Simulation summary

## CdGa4Bi4Se (No. 160)
PET-OMat-S+D3(BJ) (machine-learned potential) results
remark: without LO-TO splitting
highest zone-center phonon: 219 cm-1

## AuCu2SbS4 (No. 121), -2% [001] uniaxial strain
PBEsol+D3 results
density of states within about 0.2 eV of the Fermi level: 0.144 states/eV per atom

## Zr2Ge (No. 140)
MACE-MPA-0 (machine-learned potential) results
volume: 20 Å³/atom

## In2Ga2P3Sb (Cmm2)
DFT-r2SCAN results
hole mass (harmonic mean over directions): 0.122 m_e

## CoPtSi4 (No. 123)
SevenNet-0 (machine-learned potential) results
remark: without LO-TO splitting
highest zone-center phonon: 381 cm-1

## CsCuS (No. 63), -1.2% [010] uniaxial strain
DFT-r2SCAN results
longest distance from S to its first shell of neighbours: 2.143 Å
mean transverse strain: 0.438 %

## ordered Hg0.5Cd0.5C2N2S2 (No. 82)
DFT-r2SCAN results
static dielectric constant: 7

## LaSeF (P4/nmm), on the lattice of LaSF
DFT-HSE06 results
computed band gap: 1.8 eV
measured: unstrained LaSeF (P4/nmm): band gap 2.3 eV (powder, diffuse reflectance)

## GeSb4Se7 (No. 164)
DFT-HSE06 results
computed smallest direct gap: 0.374 eV

## BaRh (No. 194)
PBEsol+DMFT results
largest lasting moment of a d shell in the paramagnet: 0.071 μB
largest instantaneous moment of a d shell: 1.087 μB
mass enhancement of the quasiparticles: 1.130

## Al3P2As (No. 119)
DFT-r2SCAN results
computed smallest direct gap: 2.217 eV

## NaLiMgCl4 (No. 10)
r2SCAN+D3(BJ) results
static dielectric constant: 6

## SrTeO4 (R-3m)
N12 results
computed band gap: 0.5 eV

## ScAgZrS4 (No. 74)
DFT-r2SCAN results
formation energy: -1.7 eV/atom

## Cs2NaInBr6 (Fm-3m)
DFT-r2SCAN results
lattice constant a: 11.17 Å
density: 4.204 g/cm³
mean distance to the nearest neighbour: 2.961 Å

## Ag2S (No. 19)
DFT-r2SCAN results
bulk modulus: 82 GPa

## ordered Bi2Se0.5Te2.5 (No. 166), +1.6% [1-100] uniaxial strain
GFN1-xTB (tight binding) results
remark: without LO-TO splitting
highest zone-center phonon: 211 cm-1

## Zr4AgCu (Cmmm)
optPBE-vdW results
density of states within about 0.2 eV of the Fermi level: 0.698 states/eV per atom

## CaPdAl6 (No. 123), (001) biaxial strain, ε∥ = -2.4%, ε⊥ = 0
DFT-PBEsol results
lowest optical phonon at the zone centre (negative if imaginary): 112.8 cm⁻¹

## Heusler HfCo2Ga
DFT-PBEsol results
volume: 13 Å³/atom

## anatase HfO2, +2% [001] uniaxial strain
DFT-r2SCAN results
energy relative to the unstrained cell: 2.460 meV/atom
uniaxial stress, positive in tension: 2.999 GPa

## alpha-AgGaO2 (R-3m), -1% biaxial strain in the (0001) plane
vdW-DF-C09 results
computed band gap: 0.6 eV
measured: unstrained AgGaO2 (3-layer polytype, R-3m): band gap 2.5 eV (powder, diffuse reflectance)

## BaCdLa2O5 (No. 71), in the BaMgLa2O5 lattice
DFT-PBEsol results
computed smallest direct gap: 2.369 eV

## WO3 (No. 113)
vdW-DF-C09 results
remark: doubtful: the cells may differ in a second way, such as a distortion that only some of them made, so their differences needn't come from the stated change
computed band gap: 1.0 eV
measured: WO3 (P21/c): band gap 2.7 eV